AgSb2F12 (P-1): theory against experiment

Highest zone-center phonon (calculated without LO-TO splitting). Calculations give 700 cm⁻¹ with r2SCAN+rVV10. Measurements give 718 cm⁻¹ (Raman spectroscopy).

Volume. Calculations give 15.71 Å³/atom with BEEF-vdW, 14.47 Å³/atom with r²SCAN, 14.99 Å³/atom with vdW-DF2, 14.67 Å³/atom with HSE06+D3(BJ), 14.06 Å³/atom with r2SCAN+D3(BJ), 13.67 Å³/atom with r2SCAN+rVV10 and 14.48 Å³/atom with rVV10. Measurements give 14.65 Å³/atom (diffraction).